With MVS, we obtain for trigonal Mn$_2$Ga$_2$Ge [P-3m1, No. 164] a calculated band-gap energy of 0.0 eV.
With HSE06, we obtain for monoclinic MgZn$_6$O$_7$ [Cm, No. 8] a calculated largest gap near E$_F$ of 2.678 eV and a calculated E$_{LUMO}$ − E$_{HOMO}$ of 2.678 eV.
Calculations on monoclinic Sc$_6$GeS$_5$ [C2/m, No. 12] with SevenNet-0 (machine-learned potential) yield a B$_0$ of 89 GPa.
With r²SCAN, we obtain for the point defect Ag$_{Zr}$ in rock-salt zirconium nitride [Fm-3m, No. 225] (on 1 of 27 sublattice sites) a substitution energy of 5.0 eV.
Calculations on the (010) surface plane of monoclinic Mg$_3$SSe$_2$ [Cc, No. 9] (18.6-Å-thick slab) with r²SCAN+rVV10 yield an EA of 3.0 eV.
With r²SCAN+D3(BJ), we obtain for the point defect Y$_{Ag}$ in delafossite silver indium oxide (on 1 of 16 sublattice sites) a calculated largest gap near E$_F$ of 0.587 eV and a calculated E$_{LUMO}$ − E$_{HOMO}$ of 0.000 eV. In experiments on AgInO2 (R-3m), the optical gap is 2.1 eV (from a Tauc plot, at an unstated temperature, by diffuse reflectance, on a powder).
With PBEsol, we obtain for the neutral point defect Ag$_{Al}$ (site 4 of 4) in trigonal AgCuAl$_4$ [P3m1, No. 156] (24-atom simulation cell) a density of states N(E) averaged over approximately E$_F$ ± 0.4 eV of 0.332 states/eV per atom.
With PBEsol+SOC, we obtain for the point defect N$_{O}$ in tetragonal U$_4$Te$_3$O$_4$ [I4/mmm, No. 139] (25% N doping) a density of states N(E) averaged over approximately E$_F$ ± 0.4 eV of 1.700 states/eV per atom, a net magnetic moment of the simulation cell (spin only) of 7.091 μ_B, a largest on-site spin moment of 2.021 μ_B and a largest single-atom μ$_{orb}$ (magnitude) of 1.695 μ_B.
Calculations on Si substituting for Sb in La3SbO3 [P-1] (1 in 4) with r²SCAN+D3(BJ) (remark: doubtful) yield a net magnetic moment of the simulation cell (spin only) of 0.333 μ_B and a largest on-site spin moment of 0.116 μ_B.
With HSE06, we obtain for tetragonal RbAgI$_2$ [I-4m2, No. 119] a lattice parameter along the a axis of 4.578 Å and a c lattice constant of 15.33 Å.
Calculations on S substituting for O in Ba2LaRhO6 [Fm-3m] (1 in 18) with r²SCAN yield a substitution energy of 2.5 eV.
Calculations on the point defect Ce$_{Nb}$ (site 2 of 2) in triclinic bismuth niobate (on 1 of 4 sublattice sites) with SevenNet-0 (machine-learned potential) yield a substitution energy of -0.5 eV.
Calculations on the (010) surface plane of orthorhombic Ti$_6$CoCu$_5$ [Cmm2, No. 35] (12.9-Å-thick slab) with r²SCAN yield a work function φ of 4.3 eV.
With PET-OMat-S (machine-learned potential), we obtain for the (10-10) surface of HfCrP [P-62m] (22.7 Å film) a surface energy per unit area of 2.2 J/m2.
With r²SCAN, we obtain for monoclinic Cd$_4$Zn$_3$HgSe$_4$Te$_4$ [Cm, No. 8] a calculated band-gap energy of 0.2 eV.
With PBEsol, we obtain for hexagonal Ru$_2$CoNi [P-6m2, No. 187] a density of states N(E) averaged over approximately E$_F$ ± 0.2 eV of 1.096 states/eV per atom, a Fermi velocity averaged over the Fermi surface of 3.384 10⁵ m/s, an electron spin polarization in an energy window around E$_F$ of 8.22 %, a G$_H$ of 129.4 GPa, a Hill Young's modulus E$_H$ of 337.6 GPa and an elastic modulus C$_{11}$ of 477.1 GPa.
With PET-OMAD-S (machine-learned potential), we obtain for orthorhombic La$_2$AsTe [Pmmn, No. 59] a ΔH$_f$ of -1.5 eV/atom.
Calculations on Pd5AuInSb [Amm2] with PBEsol yield a crystallographic density D$_x$ of 12.44 g cm⁻³, a mean distance to the closest neighbouring atom of 2.767 Å, a lattice parameter along the a axis of 4.654 Å, a b-axis lattice constant of 5.713 Å, a c lattice constant of 9.697 Å and an average distance d$_{avg}$ from Pd to the 12 nearest atoms of 2.836 Å.
Calculations on the (001) surface plane of orthorhombic YCo$_2$In [Pmma, No. 51] (7.1-Å-thick slab) with PBEsol yield a calculated band-gap energy of 0.0 eV.
Calculations on the (110) surface of LuFeNO [P4/mmm] (6.9 Å film) with PBEsol+DMFT yield a largest paramagnetic-state d-shell local moment at long times of 3.812 μ_B and a largest unscreened (instantaneous) d-shell local moment of 3.843 μ_B.
With r²SCAN, we obtain for the (10-10) surface of FeCo8Ni3 [P-31m] (7.4 Å film) a net magnetization of 1.7 μB per atom.
Calculations on the point defect C$_{As}$ (site 6 of 6) in triclinic InAl$_2$As$_3$ [P1, No. 1] (on 1 of 12 sublattice sites) with PBEsol yield a substitution energy of 2.6 eV.
Calculations on monoclinic HfTaSb$_2$ [P2$_1$, No. 4] with PBEsol yield a density of states N(E) averaged over approximately E$_F$ ± 0.4 eV of 0.501 states/eV per atom, a G$_H$ of 70.07 GPa, a Hill Young's modulus E$_H$ of 180.2 GPa, a highest Γ-point phonon frequency of the simulation cell of 209.6 1/cm, an alloy formation enthalpy from the P213 parent compounds HfSb and TaSb of -6.064 meV per atom and a Poisson's ratio from the Hill-averaged bulk and shear moduli of 0.286.
With BEEF-vdW, we obtain for a (010)-oriented film of Ir$_2$MnTe$_6$ (~8 Å thick, indexed on the ordered crystal's axes, outermost Ir replaced by Rh) a density of states N(E) averaged over approximately E$_F$ ± 0.2 eV of 0.582 states/eV per atom, an electron spin polarization in an energy window around E$_F$ of -0.33 % and a largest on-site spin moment of 3.227 μ_B.
Calculations on P substituting for O (site 2 of 3) in CsLi2H3O3 [P21/m] (16.7% P) with r²SCAN+D3(BJ) yield a net magnetic moment of the simulation cell (spin only) of 1 μ_B and a largest on-site spin moment of 0.115 μ_B.
Calculations on tetragonal VAu$_3$ [P4/nmm, No. 129] with LDA yield a density of states N(E) averaged over approximately E$_F$ ± 0.2 eV of 0.736 states/eV per atom.
Calculations on the neutral point defect Se$_{Te}$ (site 5 of 6) in rhombohedral Zn$_7$SeTe$_6$ [R3m, No. 160] (relative to the pure elements, supercell of 42 atoms) with r²SCAN yield a formation energy of -0.5 eV.
Calculations on alpha-ruthenium tetraphosphide [P2$_1$/c, No. 14] with HSE06 yield a calculated largest gap near E$_F$ of 1.513 eV and a calculated E$_{LUMO}$ − E$_{HOMO}$ of 1.513 eV. Measurements on it find a band gap of 0.38 eV (r, CdP4 type, powder, 300 to 500 K, thermal gap, twice the resistivity activation energy, resistivity vs temperature).
Calculations on tetragonal Mg$_2$La$_3$Ag [P4/mmm, No. 123] with HSEsol yield a calculated band-gap energy of 0.0 eV.
Calculations on tetragonal ZrAgSn$_2$ [P4/mmm, No. 123] with r²SCAN yield a density of states N(E) averaged over approximately E$_F$ ± 0.4 eV of 0.482 states/eV per atom.
With r²SCAN, we obtain for the (100) surface plane of orthorhombic Cs$_2$Te$_3$ [Immm, No. 71] (8.8-Å-thick slab) a surface energy per unit area of 0.1 J/m2.
With HSE06, we obtain for the point defect S$_{Te}$ in monoclinic CuAlSeTe [Cc, No. 9] (on 1 of 10 sublattice sites) a calculated largest gap near E$_F$ of 2.165 eV and a calculated E$_{LUMO}$ − E$_{HOMO}$ of 2.165 eV.